WSe2 (tungsten selenide), two-dimensional crystal, lattice fixed to that of WS2 / PBE0@PBE / computed energy band gap: 2.6 eV
Na6MnO4 (P63mc) / PBEsol / formation energy: -1.3 eV/atom
SiGe (Pmma), (100) plane strained biaxially by -2% / HSEsol / computed min. direct gap: 0.712 eV
CsCl-type AuCs (Pm-3m), 2 GPa / PET-OMAD-S (machine-learned potential) / atomic volume: 32 Å³ per atom [lab value: AuCs (Pm-3m) at ambient pressure: volume 38.60 Å³/atom (293 K, diffraction)]
CdZn2Te3 (P3m1), +1% uniaxial strain along [1-100] / LDA / orientationally averaged effective hole mass (harmonic average): 0.183 m₀ / E(ε) − E(0): 0.472 meV/atom / uniaxial stress (tension positive): 0.523 GPa
CaIrO3-type MgNaF3, optimized starting from the Cmc2_1 phase / r2SCAN / atomic volume: 11 Å³ per atom [lab value: MgNaF3 (Pnma): volume 11.18 Å³/atom (150 K, diffraction)]
FeI2 (iron iodide) (C2/m) / rVV10 / mean distance between the iron site and the 6 closest atoms: 2.840 Å
Ba2TiRuO6 (barium titanium ruthenium oxide) (P4/mmm) / LDA / theoretical density: 7.126 g cm⁻³ / average nearest-neighbor distance: 2.114 Å / lattice constant a: 5.585 Å / lattice parameter c: 3.882 Å / mean distance between the barium site and the 12 closest atoms: 2.777 Å
Cr (I-43m) / LDA / magnetic moment: 0.0 μ_B/atom
hcp Cu / EAM (force field) / atomic volume: 12 Å³ per atom [lab value: Cu (Fm-3m): volume 11.81 Å³/atom (diffraction)]
InBNSb (P3m1), (0001) plane strained biaxially by +2.4% / PBEsol / near-Fermi-level density of states (DOS, window half-width ≈ 0.2 eV): 0.138 states/eV per atom / E(ε) − E(0): 13.00 meV/atom / average in-plane stress (tensile positive): 4.889 GPa
intermetallic Fe2Co7Ni (P3m1), (0001) plane strained biaxially by +3% / MEAM (force field) / atomic volume: 12 Å³ per atom
AlIn6As5Sb2 (Cm), ε_[010] = +0.5%, uniaxial / PBEsol / atomic volume: 29 Å³ per atom
TiSiC2 (R3m), ε_[0001] = -1.6%, uniaxial / PET-OMAD-S (machine-learned potential) / atomic volume: 12 Å³ per atom
SnGe (tin germanide) (P63mc) / SevenNet-l3i5 (machine-learned potential) / C44: 16.04 GPa / Poisson's ratio (Hill): 0.365 / theoretical Vickers hardness (Hv, empirical model): 2.504 GPa / isotropic aggregate VP: 3.781 km s⁻¹ / vt (polycrystal): 1.744 km s⁻¹ / θD^el: 190.1 K
Hf2Zr3O10 (hafnium zirconium oxide) (R-3m) / RPBE / atomic volume: 11 Å³ per atom
Mg4CdSSe4 (Imm2) / PBEsol / orientationally averaged effective hole mass (harmonic average): 0.517 m₀ / modulus of rigidity (Hill average): 15.48 GPa / Hill Young's modulus EH: 42.10 GPa / Poisson's ratio (Hill): 0.360 / isotropic aggregate VP: 4.438 km s⁻¹
P-AlTi3C / PBEsol / near-Fermi-level density of states (DOS, window half-width ≈ 0.2 eV): 0.582 states/eV per atom
CuTlO2 (copper thallium oxide) (P4/mmm), P = 12 GPa, initial space group P4mm / PBE / atomic volume: 12 Å³ per atom
Sc2CaHfO6 (scandium calcium hafnium oxide) (R-3), 3 GPa / rSCAN (remark: doubtful) / effective mass of electrons: 1.41 m₀
L12 In3Sc, (111)-plane biaxial strain: -1.5%, cell clamped out of plane / PBE / computed energy band gap: 0.0 eV
SnSi4C5 (Imm2) / MACE-MPA-0 (machine-learned potential) / θD^el: 826.5 K
Sr2PbTiO6 (strontium lead titanium oxide) (P4mm) / PBE / formation energy: -2.4 eV/atom
Si3Ge3N8 (Pm) / PBE0@PBE / computed energy band gap: 5.5 eV